Cs$_{2}$Ta$_{2}$Te$_{3}$S$_{3}$ (space group C2, #5) by r²SCAN+rVV10 → atomic volume 32.5 Å³/atom
α-lead monoxide(001) surface by r²SCAN+rVV10 → VBM depth below vacuum 4.41 eV
Zr$_{3}$TaC$_{4}$ (space group C2/m, #12) by r²SCAN → crystallographic density D$_{x}$ 8.35 g/cm^3, energy above the convex hull of competing phases -1 meV per atom, energy of cohesion 7.90 eV atom⁻¹, electronic DOS g(E$_{F}$) 0.20 per eV per atom
diyttrium carbide(10$\bar{1}$7) surface (space group R$\bar{3}$m, #166) by PBEsol → E$_{vac}$ − E$_{F}$ 2.88 eV [experiment: Y2C (R-3m): work function 2.9 eV (polycrystal, photoelectron spectroscopy)]
Sc4N3Br (space group P63/mmc) by r²SCAN+rVV10 → net spin moment 0.00 μ_B/atom
Hf$_{2}$Ta$_{2}$Ni$_{4}$ZnSn$_{3}$ (space group P$\bar{4}$2m, #111), neutral Ni vacancy (V$_{Ni}$) by r²SCAN → vacancy-induced change in total magnetic moment 0.00 Bohr magnetons
TaMo$_{2}$C$_{3}$ (space group P6$_{3}$/mmc, #194) by r²SCAN → net spin moment 0.00 μ_B/atom
marcasite iron ditelluride by r²SCAN → crystallographic density D$_{x}$ 8.12 g/cm^3, energy above the convex hull of competing phases 25 meV per atom, energy of cohesion 3.13 eV atom⁻¹ [experiment: density 8.057 g/cm³ (frohbergite, calculated from X-ray cell), cohesive energy 3.02 eV per atom (atomization enthalpy at 298 K, from formation enthalpy)]